Calculated properties

| formula | symmetry | case | method | remark | result | experiment |
|---|---|---|---|---|---|---|
| silicon (Si) | No. 12 | at 2 gigapascals | r2SCAN meta-GGA | doubtful: two programs disagree under PBEsol | lattice thermal conductivity at 300 K, averaged over x, y and z 63.41 W/(m·K); isotropic average of the lattice thermal conductivity tensor at 300 K in the absence of isotopic disorder 65.84 W/(m·K) | Si (diamond cubic, Fd-3m) at ambient pressure: thermal conductivity 150 W/(m K) (300 K) |
| ruthenium metal (Ru) | No. 223 | - | HSE12 | - | theoretical band gap E_g 0.00 eV | Ru (phase not stated): band gap 0 eV (a metal, no gap) |
| ordered Ta0.5Nb0.5C | No. 141 | - | PET-OMat-S (machine-learned potential) | - | volume per atom 11.3 Å³ per atom | - |
| Zn3Ta2O8 (zinc tantalum oxide) | No. 64 | - | AK13 | - | m_e* 2.50 m0 | - |
| AsIn3PSb | No. 156 | - | PET-OMAD-S (machine-learned potential) | without LO-TO splitting | highest phonon wavenumber at q = 0 (without LO–TO splitting) 301 1/cm | - |
| ScRhAu2 intermetallic | No. 139 | - | r2SCAN meta-GGA | - | room-temperature resistivity 15.9 μΩ cm | - |
| indium(I) sulfide (In2S) | No. 164 | - | DFT (PBEsol) | - | volume per atom 24.2 Å³ per atom | - |
| Al2B4N3P3 | No. 21 | - | mBJ | - | theoretical lowest direct bandgap 1.437 eV | - |
| tin sesquisulfide (Sn2S3) | No. 12 | - | HISS+SOC | - | theoretical band gap E_g 0.00 eV | Sn2S3 (Pnma): band gap 1.15 eV (powder, optical measurement) |
| ordered Y3Sn0.5Ge0.5C | No. 225 | - | HSE06 hybrid DFT | without LO-TO splitting | highest phonon wavenumber at q = 0 (without LO–TO splitting) 505 1/cm | - |
| Al4SiGe3P4 | Cm | - | r2SCAN meta-GGA | - | average distance from Si to its 4 nearest neighbors 2.411 Å; average distance from Ge to its 4 nearest neighbors 2.409 Å | - |
| ordered BeSnP0.5As1.5 | No. 5 | - | r2SCAN meta-GGA | - | m_e* 0.31 m0 | - |
| TiZrSnC (titanium zirconium tin carbide) | No. 186 | - | MACE-MPA-0 (machine-learned potential) | - | volume per atom 16.5 Å³ per atom | - |
| Rb2SCl4IBr | I4mm | - | SOGGA | - | theoretical band gap E_g 1.38 eV | - |
| nickel(II) oxide (NiO) | No. 63 | - | HSEsol | - | max. atomic spin moment m_s 1.690 μ_B | NiO (NaCl type): ordered moment 1.8 μB (for Ni, low temperature, neutron diffraction) |
| SrAlF6 (strontium aluminum fluoride) | No. 225 | under biaxial strain of +3.6% in the (001) plane | r2SCAN meta-GGA | - | DOS near E_F (about ±0.2 eV) 1.766 states/eV per atom; E_strained − E_unstrained 17.65 meV per atom; mean in-plane stress (negative in compression) 3.685 GPa | - |